Calculated properties

r²SCAN gives the (110) surface of Y₂CoZn [Fm3̄m] (7.2 Å thick) a surface energy γ of 1.23 J/m². HSE gives the (110) surface of La₃AgO₆ [P2/m] (6.4 Å thick) a theoretical VBM–CBM gap of 2.78 eV. HISS gives the (110) surface of Sc₃CuO [Cmcm] (9.4 Å thick) a mean density of states in a window of roughly ±0.2 eV centred on E_F of 0.612 states/eV per atom. GGA-PBEsol gives CsHSe [R3m] an elastic constant C13 of 7.66 GPa, an elastic constant C33 of 9.18 GPa, an elastic constant C44 of 7.15 GPa, a VRH Poisson's ratio of 0.356, a v_L (polycrystal) of 1.997 km s⁻¹ and a shear sound speed (polycrystalline) of 0.945 km s⁻¹. r²SCAN predicts that a 2D form of AsP [P3m1] (thickness of 2 layers) has a theoretical VBM–CBM gap of 1.21 eV. As measured, bulk AsP (alloy, Cmce) has a band gap of 0.23 eV (FTIR absorption). HISS predicts that the (110) surface of Fe₂CoPtNi₂ [P4mm] (3.6 Å thick) (remark: doubtful: it includes the strain energy of another functional's geometry) has a surface energy γ of 1.56 J/m². AM05 predicts that the (0001) surface of Y₂Pt₆Si [R3̄m] (5.8 Å thick) has a theoretical VBM–CBM gap of 0.00 eV. HSE06+D3(BJ) gives a 2D form of InSb₃S₂Te₄ [P1] (1-layer slab) (remark: doubtful: it includes the strain energy of another functional's geometry) an E_form of -0.08 eV/atom. HSE predicts that Ba₄Ca₅ [I4/mmm] has a mean density of states in a window of roughly ±0.4 eV centred on E_F of 1.195 states/eV per atom. GGA-PBEsol predicts that a (101̄1) slab of Sr₄In₂Ga (≈14-Å-thick layer, indices in the ordered crystal's lattice basis) has a workfunction of 2.88 eV. optB86b-vdW gives NiPt₃Si₄ [Pm] (remark: doubtful: it includes the strain energy of another functional's geometry) an E_form of -0.61 eV/atom. SG4 gives the (001) surface of InI2 [Pnna] (5.5 Å film) a CBM depth below vacuum of 3.66 eV.